We ran r2SCAN+U+rVV10 on MoO₇W₂ in P2₁/c and found that its volume is 11.7 Å³/atom.
We ran r2SCAN+rVV10 on La₂NPSe₄ in P2₁ and found that its volume is 23.6 Å³/atom.
When Cu₃Ir₇Ta₃₀ in Pmmm is calculated with r2SCAN meta-GGA, the volume is 16.9 Å³/atom.
We ran r2SCAN+rVV10 on Au₂O₃Sn₂ in Pm and found that its volume is 15.1 Å³/atom.
We ran r2SCAN+rVV10 on HgCdO2 in R-3m and found that its volume is 16.1 Å³/atom. In the lab, HgCdO2 (C2/m) shows a volume of 15.04 Å³/atom (diffraction).
We ran r2SCAN meta-GGA on Mn₈Si in P2₁/m and found that its volume is 13.3 Å³/atom.
When SrMn3O4 in C2/c is calculated with r2SCAN+U, the volume is 13.9 Å³/atom.
We ran r2SCAN+U on MgO₆VZn₄ in C2/m and found that its volume is 9.8 Å³/atom.